Computed values

| Compound | Symmetry | Functional | Result | measured |
|---|---|---|---|---|
| ThOTe | P4/nmm | r2SCAN | ρ 8.52 g/cm³; formation energy with respect to competing phases -92 meV atom⁻¹; cohesive energy 6.58 eV per atom | density 9.72 g/cm³ (PbFCl type, X-ray density, X-ray diffraction) |
| Po1 Te1 Th2 | P4/mmm, No. 123 | r2SCAN | V/N 29.8 Å^3/atom | - |
| Te4 Ti5 | I4/m, No. 87 | r2SCAN | V/N 22.4 Å^3/atom | volume 21.65 Å³/atom (diffraction) |
| In1 O2 Sn1 | I4/mmm, No. 139 | r2SCAN | magnetization M 0.00 μB/atom | - |
| Li1 O3 V1 | R3c, No. 161 | HSE06 | calculated smallest valence-to-conduction band separation at the same k-point 4.08 eV | Li1 O3 V1 (C2/c): band gap 3.1 eV (powder, 295 K, diffuse reflectance) |
| Rb2CuScBr6 | Fm-3m | r2SCAN | ΔEf -1.65 eV per atom | - |
| K4NaAlS4 | I222 | HSE06 | magnetization M 0.00 μB/atom | - |
| Al3 Pd4 Zn1 | R3, No. 146 | r2SCAN | energy width of the hyperbolic regime 0.00 eV; chroma in the L*a*b* color space 12; CIE L* 78; a* value 2; b* value 12; minimum plasma frequency over polarization directions 5.56 eV | - |
| In1 Na1 Se2 | R3̄m, No. 166 | r2SCAN+rVV10 with independent particles and HSE06's gap, at 589 nm | birefringence Δn at 589 nm for a photon energy below the direct gap 0.194; refractive index n at 589 nm (below the direct band gap) 2.81 | - |
| F3 Na11 Te4 | I4̄m2, No. 119 | r2SCAN | high-frequency dielectric constant 3.85; minimum optical vibrational frequency 39 1/cm; highest zone-centre vibrational frequency including the LO shift 299 1/cm; vibrational frequency of sodium moving in phase with its own copies 165 1/cm | - |
| In1 Lu1 Rh2 | Fm3̄m, No. 225 | r2SCAN+rVV10 | V/N 17.1 Å^3/atom | - |
| Cs1 O3 P1 | P2₁/c, No. 14 | r2SCAN+rVV10 | V/N 18.1 Å^3/atom | - |